DFT results

r2SCAN predicts that AlB2-type LuB2 has a modulus of rigidity of 185.1 GPa and a Young's modulus of 415 GPa.
r2SCAN gives Zn6SnO8 (space group Fm-3m, no. 225) a modulus of rigidity of 63 GPa and a Young's modulus of 168 GPa.
r2SCAN+U gives Na2NiF5 (space group P4/m, no. 83) a modulus of rigidity of 13 GPa and a Young's modulus of 34 GPa.
r2SCAN gives LaLuAl2O6 (space group Pmn21) a modulus of rigidity of 121 GPa and a Young's modulus of 304 GPa.
r2SCAN+rVV10 gives TiReOsSb (space group P4/nmm) a modulus of rigidity of 121 GPa and a Young's modulus of 313 GPa.
r2SCAN predicts that fresnoite (Ba2TiSi2O8) has a modulus of rigidity of 41 GPa and a Young's modulus of 106 GPa. When Ba2TiSi2O8 (P4bm) is measured, the shear modulus is 43.3 GPa (fresnoite, 298 K, isotropic average).
r2SCAN predicts that Ba6CdSn3Nb2O18 (space group I4/m, no. 87) has a modulus of rigidity of 79 GPa and a Young's modulus of 201 GPa.
r2SCAN gives ThTiO4 (space group P2_1/c, no. 14) a modulus of rigidity of 65 GPa and a Young's modulus of 171 GPa.
r2SCAN predicts that CaTb2S4 (space group I-42d) (no spin) has a modulus of rigidity of 40.3 GPa and a Young's modulus of 102 GPa.
r2SCAN+rVV10 predicts that K2Sn2O3 (space group I2_13, no. 199) has a modulus of rigidity of 20.6 GPa and a Young's modulus of 50.2 GPa.
r2SCAN gives Nd2Si2O7 (space group P2_1/c, no. 14) a modulus of rigidity of 52 GPa and a Young's modulus of 134 GPa. Measurements on Nd2Si2O7 (type A, P41) find a Young's modulus of 153 GPa (ceramic, 300 K, nanoindentation).
r2SCAN+rVV10 gives NaGaTe2 (space group Pna2_1, no. 33) a modulus of rigidity of 11.5 GPa and a Young's modulus of 28.8 GPa.
r2SCAN+rVV10 predicts that KPH2S4 (space group Fdd2, no. 43) has a modulus of rigidity of 5.7 GPa and a Young's modulus of 14.9 GPa.
PBEsol predicts that CdSn3P8 (space group R-3, no. 148) has a modulus of rigidity of 35 GPa and a Young's modulus of 91 GPa.
r2SCAN predicts that Sm2VO4(PO4) (space group Pc, no. 7) has a modulus of rigidity of 56 GPa and a Young's modulus of 145 GPa.
r2SCAN predicts that O-form P2O5 has a modulus of rigidity of 25 GPa and a Young's modulus of 63 GPa. In experiments on P2O5 (amorphous), the shear modulus is 12.1 GPa and the Young's modulus is 31.4 GPa.
r2SCAN gives Nd3AgSnS7 (space group P63) (no spin) a modulus of rigidity of 27.3 GPa and a Young's modulus of 71.3 GPa.
r2SCAN gives Nb (space group Im-3m, no. 229) a modulus of rigidity of 24 GPa and a Young's modulus of 69 GPa. Experimentally, it has a shear modulus of 38.2 GPa (0 K) and a Young's modulus of 105 GPa (bcc).
r2SCAN gives KGa2Sn2 (space group I4/mmm, no. 139) a modulus of rigidity of 15 GPa and a Young's modulus of 40 GPa.
r2SCAN+U predicts that LiInMo3O8 (space group P3m1, no. 156) has a modulus of rigidity of 93 GPa and a Young's modulus of 240 GPa.
r2SCAN+rVV10 gives BaAl2TeI6 (space group P1, no. 1) a modulus of rigidity of 5.7 GPa and a Young's modulus of 14.7 GPa.
r2SCAN+rVV10 predicts that Zn2(NO3)Cl3 (space group C2) has a modulus of rigidity of 7.5 GPa and a Young's modulus of 18.9 GPa.
r2SCAN gives NdVO4 (space group P2_1/c, no. 14) a modulus of rigidity of 46.6 GPa and a Young's modulus of 123 GPa.
r2SCAN+U predicts that ScAlMoO6 (space group P312, no. 149) has a modulus of rigidity of 92 GPa and a Young's modulus of 237 GPa.